DFT results

r2SCAN meta-GGA predicts that the (311) surface of C15 HfCo2 (Fd-3m) has a work function φ of 4.2 eV.
r2SCAN+U gives C2/c FeO₃Si clinopyroxene a largest site-resolved magnetic moment of 3.51 μ_B, a net magnetization of 0.00 T and an E(lowest non-FM order) − E(FM) of -1 meV per magnetic atom.
r2SCAN meta-GGA predicts that Nb3Fe20B6 (Fm-3m) has a modulus of rigidity of 92 GPa and a Young's modulus (Y) of 241 GPa.
r2SCAN+U+rVV10 gives alpha-FeO₄S a volume of 11 Å3/atom. When FeO4S (Pnma) is measured, the volume is 11.81 Å³/atom (293 K, diffraction).
r2SCAN+rVV10 gives KPS₄Sr (Pnma, no. 62) a density of 2.63 g cm⁻³, an energy relative to competing phases of -17 meV/atom and a crystal binding energy relative to isolated atoms of 4.05 eV per atom.
r2SCAN+rVV10 gives HgO₆PdSe (P3̄1c, no. 163) a bulk elastic modulus of 141 GPa.
r2SCAN meta-GGA gives Ag₃O₄P (P3̄m1, no. 164) a modulus of rigidity of 18 GPa and a Young's modulus (Y) of 50 GPa.
r2SCAN meta-GGA predicts that NiScSi (Pnma, no. 62) has a volume of 15 Å3/atom. Measurements on it find a volume of 14.81 Å³/atom (diffraction).